[rev-vdW-DF2] zircon-type NdVO₄ (remark: without LO-TO splitting): highest Γ-point phonon frequency = 875 cm-1 [observed: highest zone-centre phonon = 871.1 cm⁻¹ (Raman)]
[LAK] hexagonal CuS (remark: without LO-TO splitting): highest Γ-point phonon frequency = 459 cm-1 [observed: CuS (P63/mmc): highest zone-centre phonon = 475 cm⁻¹ (film, Raman spectroscopy)]
[PET-OMAD, harmonic, on a structure that the potential relaxed and DFT didn't] 1T-TiSe₂ (P-3m1) (remark: without LO-TO splitting): highest Γ-point phonon frequency = 306 cm-1
[r2SCAN+rVV10] zinc-blende CuCl (F-43m) (remark: without LO-TO splitting): highest Γ-point phonon frequency = 167 cm-1 [observed: highest zone-centre phonon = 166 cm⁻¹ (4.2 K, inelastic neutron scattering)]
[PET-MAD, harmonic, on a structure that the potential relaxed and DFT didn't] rutile SnO2 (P42/mnm) (remark: without LO-TO splitting): highest Γ-point phonon frequency = 759 cm-1 [observed: highest zone-centre phonon = 776 cm⁻¹ (rutile, single crystal, B2g, Raman)]
[SCAN] roquesite (CuInS₂) (remark: without LO-TO splitting): highest Γ-point phonon frequency = 321 cm-1 [observed: highest zone-centre phonon = 328 cm⁻¹ (infrared spectroscopy)]
[OFR2] Al1 N3 Ti4 (P6₃/mmc) (remark: without LO-TO splitting): highest Γ-point phonon frequency = 614 cm-1 [observed: highest zone-centre phonon = 596 cm⁻¹ (highest Raman-active mode, E1g, Raman spectroscopy)]
[DFT (PBEsol)] delafossite LaCuO₂ (remark: without LO-TO splitting): highest Γ-point phonon frequency = 649 cm-1 [observed: highest zone-centre phonon = 652 cm⁻¹ (3-layer polytype, powder, Raman)]
[PBE0] TbMnO3 (Pnma) (remark: without LO-TO splitting): highest Γ-point phonon frequency = 682 cm-1 [observed: highest zone-centre phonon = 612.2 cm⁻¹ (powder, polarized micro-Raman at room temperature)]
[r2SCAN+D3] Nd2Zr2O7 (Fd-3m) (remark: without LO-TO splitting): highest Γ-point phonon frequency = 758 cm-1
[revPBE+D3] cubic SrCl₂ (remark: without LO-TO splitting): highest Γ-point phonon frequency = 183 cm-1
[optB86b-vdW] gurimite (Ba₃V₂O₈) (remark: without LO-TO splitting): highest Γ-point phonon frequency = 850 cm-1
[vdW-DF-cx] sphalerite-type CdTe (remark: without LO-TO splitting): highest Γ-point phonon frequency = 140 cm-1 [observed: highest zone-centre phonon = 141 cm⁻¹ (Raman scattering)]
[BLYP] rocksalt NbC (remark: without LO-TO splitting): highest Γ-point phonon frequency = 473 cm-1 [observed: zone-centre TO phonon = 17 THz, or 567 cm⁻¹ (zone-centre optical mode, TO and LO not distinguished)]
[r2SCAN meta-GGA] I1 Sb1 Se1 (Pnma) (remark: without LO-TO splitting): highest Γ-point phonon frequency = 222 cm-1 [observed: I1 Sb1 Se1 (Pnma): highest zone-centre phonon = 207 cm⁻¹ (film, Raman)]
[r2SCAN+rVV10, harmonic] ZB InAs (remark: without LO-TO splitting): highest Γ-point phonon frequency = 213 cm-1 [observed: highest zone-centre phonon = 218.7 cm⁻¹ (zinc blende, 300 K, micro-Raman backscattering)]
[RPBE] rocksalt EuSe (remark: without LO-TO splitting): highest Γ-point phonon frequency = 119 cm-1 [observed: zone-centre TO phonon = 130 cm⁻¹ (cubic, 4.2 K, Raman scattering)]
[optB86b-vdW] rocksalt CoO (remark: without LO-TO splitting): highest Γ-point phonon frequency = 377 cm-1 [observed: highest zone-centre phonon = 335.7 cm⁻¹ (rocksalt, paramagnetic, single crystal, 295 K, infrared reflectivity)]
[rVV10] Ruddlesden-Popper Sr₂TiO₄ (remark: without LO-TO splitting): highest Γ-point phonon frequency = 537 cm-1 [observed: highest zone-centre phonon = 578 cm⁻¹ (powder, Raman)]
[r2SCAN meta-GGA] NaCl-type SrS (remark: without LO-TO splitting): highest Γ-point phonon frequency = 184 cm-1 [observed: zone-centre TO phonon = 194 cm⁻¹ (NaCl type)]
[PBE+D3] fluorite-type SrF₂ (remark: without LO-TO splitting): highest Γ-point phonon frequency = 280 cm-1 [observed: highest zone-centre phonon = 383 cm⁻¹ (fluorite, 300 K)]
[r2SCANh] zircon-type LuVO₄ (I4₁/amd) (remark: without LO-TO splitting): highest Γ-point phonon frequency = 942 cm-1 [observed: highest zone-centre phonon = 900 cm⁻¹ (single crystal, polarized micro-Raman spectroscopy)]
[r2SCAN0] tetragonal Na₃SbS₄ (remark: without LO-TO splitting): highest Γ-point phonon frequency = 412 cm-1
[LAK] B3 AlAs (remark: without LO-TO splitting): highest Γ-point phonon frequency = 362 cm-1 [observed: highest zone-centre phonon = 363 cm⁻¹ (zinc blende, Raman)]